Q: What does DFT (PBEsol) give for VSr3LiO6 [R-3c, no. 167]?
A: The modulus of elasticity in shear is 57 GPa and the modulus of elasticity is 145 GPa.

Q: What does r2SCAN meta-GGA give for Hf3Th2GaN3 [Cmcm, no. 63]?
A: The modulus of elasticity in shear is 92 GPa and the modulus of elasticity is 232 GPa.

Task: estimate the r²SCAN+rVV10 result for WMg3N4 [P-43m, no. 215].
Answer: net magnetic moment μ 0.00 Bohr magnetons per atom

Q: What does r2SCAN meta-GGA give for Al6CrMo2VSi2 [P1, no. 1]?
A: The ΔE_f is -0.27 eV per atom.

Task: estimate the DD-r²SCANH result for Mg5Ca3S8 [R-3m, no. 166].
Answer: bandgap difference (lowest direct − fundamental, DD-r2SCANH) 0.00 eV

Q: What does r²SCAN+rVV10 give for Na2KSb [Fm-3m, no. 225]?
A: The net magnetic moment μ is 0.00 Bohr magnetons per atom.

Task: estimate the r2SCAN meta-GGA result for a neutral vacancy on the Ni sublattice in Ga3Ni2 [Cm, no. 8].
Answer: change in net magnetic moment per vacancy 0.00 Bohr magnetons

As measured, SbF3 (Ama2) has a volume of 16.76 Å³/atom (diffraction).
Task: estimate the HSE06+D3 result for antimony(III) fluoride [Ama2, no. 40].
Answer: volume per atom 16.2 Å³ per atom

Task: estimate the the study of adsorption in HSE06+D4 (starting from r²SCAN's structures) result for Sc2BaTe4(100) surface [Pnma, no. 62].
Answer: energy of adsorption of CO from the D4-corrected HSE06 hybrid functional -0.74 eV

Q: What does DD-r²SCANH with spin-orbit coupling give for YSiTe3 [P-31m, no. 162]?
A: The bandgap difference (lowest direct − fundamental, DD-r2SCANH) is 0.46 eV.

Q: What does r²SCAN+rVV10 give for Li3AsO4 [Pmn21]?
A: The calculated band gap is 5.22 eV.

Task: estimate the r2SCAN meta-GGA result for Tm2Ca3Ge3O12 [Ia-3d, no. 230].
Answer: K_0 121 GPa

Experiment gives CuO (monoclinic, C2/c) a density of 6.4 g/cm³ (298 K).
Q: What does r²SCAN+U give for copper(II) oxide [P42/m, no. 84]?
A: The mass per unit volume is 6.58 g cm⁻³ and the formation energy with respect to competing phases is 48 meV per atom.

Task: estimate the HISS result for NaAlSiSe4 [I-4].
Answer: band gap calculated with HISS 4.17 eV and calculated difference between the lowest direct and fundamental band gaps (E_dir − E_g) in HISS 0.06 eV

Q: What does r2SCAN meta-GGA give for trigonal barium disilicide (face: (0 0 1))?
A: The proportion of the equilibrium crystal habit covered by {0001} faces is 0.0 %.

Task: estimate the r2SCAN meta-GGA result for Nb3CuO8(001) surface [P21/c, no. 14] (on: cation) (remark: with the H2O split).
Answer: energy change upon H2O adsorption on a metal or metalloid ion -1.23 eV and cation-site adsorption energy of CO relative to that of H2O 0.08 eV